DFT results

crystal & symmetry & case & experimental value & theory & remark & calculated band gap [eV] \\
\hline
Pb2ZnSn3Se6 & C2/m & - & - & HSE06 & - & 0.70 \\
CdSc$_{2}$Se$_{4}$ & P$\bar{4}$2m & lattice fixed to that of CdGa$_{2}$Se$_{4}$ & - & r2SCAN & - & 1.92 \\
K$_{2}$Cd$_{2}$SnTe$_{4}$ & C2/m & - & - & HSE06 & - & 1.48 \\
Bi$_{2}$Se$_{3}$ & P2$_{1}$/m & - & Bi2Se3 (phase not stated): band gap 0.3 eV (bulk, approximate) & CAM-B3LYP & - & 3.77 \\
KNa$_{2}$BN$_{2}$ & I4/mmm & - & - & SCAN & - & 2.36 \\
SrCaPtAu & C2 & - & - & optPBE-vdW & - & 0.00 \\
AgSb$_{3}$ & P4/mmm & - & - & HSE06 & doubtful: it relaxed to a cell whose proportions differ from the given one's by over 8% & 0.00 \\
Hf$_{2}$PtSe$_{3}$Te$_{3}$ & Cm & - & - & HSE06+D3(BJ) & - & 0.68 \\
In4P3As & Pmm2 & - & - & AK13 & - & 1.36 \\
Ti$_{2}$TaCu$_{3}$ & Pmmm & - & - & HSE06 & doubtful: it relaxed to a cell whose proportions differ from the given one's by over 8% & 0.00 \\
Sc$_{2}$InN$_{3}$ & Immm & - & - & LDA & - & 1.02 \\
Y$_{3}$Pt$_{2}$NiGa$_{3}$ & P$\bar{6}$2m & - & - & rev-vdW-DF2 & - & 0.00 \\
ZnTe & - & +2.25% equibiaxial strain in (111), other strain components zero & unstrained ZnTe (F-43m): band gap 2.26 eV & DSH & - & 2.12 \\
SiGe & P$\bar{6}$m2 & - & Si0.5Ge0.5 (alloy, amorphous): optical gap 1.43 eV (film, hydrogenated a-Si,Ge:H, about 50 at.% Ge, magnetron sputtered, Tauc plot) & PBE0-1/3 & - & 2.01 \\
CsKRb$_{2}$Li$_{4}$Te$_{4}$ & I4mm & - & - & DD-PBE0 & - & 3.68 \\
L12 TaRh$_{3}$ & - & +2.4% [001] uniaxial strain, lateral dimensions fixed & - & r2SCAN & - & 0.00 \\